Simulation summary

MgCl2, nanosheet, +1% in-plane biaxial strain / HSE / average nearest-neighbor distance 2.514 angstrom / thickness between the outermost atoms 2.692 angstrom / minimum first-shell distance around Cl 2.514 angstrom / longest Cl bond length in the first coordination shell 2.514 angstrom
MgCdS2 (P3m1), -1% biaxial strain in the (10-10) plane / DFT-LDA / hole effective mass (harmonic mean over directions) 0.503 m_e / energy relative to the unstrained structure 1.146 meV/atom / mean in-plane stress σ_∥ (positive = tensile) -0.805 GPa
N (#194), -2% biaxial strain parallel to (0001) / rev-vdW-DF2 / calculated minimum direct band gap 6.921 eV; vs lab value: N2 (Pa-3): optical gap 8.5 eV (film, 6 K, VUV absorption)
Fe2Pd4SeS3 (#8) / HSE (remark: doubtful: it includes the strain energy of another functional's geometry) / heat of formation -0.10 eV per atom
BaLiBi (#194) / TASK / CBM effective mass 0.39 m_e
Sb2Te3 (#164), [1-100] axis strained uniaxially by +2% / HSE06+D3 / calculated band gap 0.54 eV; vs lab value: unstrained Sb2Te3 (layered quintuple-layer structure, R-3m): band gap 0.2 eV (scanning tunneling spectroscopy)
Re3Ir (#221), -2% biaxial strain parallel to (001) / r²SCAN / density 21.86 g/cc / average nearest-neighbor distance 2.685 angstrom / minimum first-shell distance around Re 2.685 angstrom / longest Re bond length in the first coordination shell 2.742 angstrom / ε_⊥ (normal to the (001) plane) 2.120 %
NiGaSi2O6 (#146) / r²SCAN / density 5.442 g/cc / average nearest-neighbor distance 1.813 angstrom / a 4.849 angstrom / c lattice constant 12.61 angstrom / mean bond length between the Si site and its 6 nearest neighbours 1.826 angstrom
MgAuSb (#186) / OFR2 / volume per atom 22.2 A^3/atom
MgCdMo2O8 (#3) / r²SCAN (remark: doubtful) / hole effective mass (harmonic mean over directions) 3.201 m_e
Y2TiMoCSi2 (#1) / r²SCAN / volume per atom 17.9 A^3/atom
HfPo (#216) / PBEsol+SOC (remark: doubtful) / average v_F 2.265 10⁵ m/s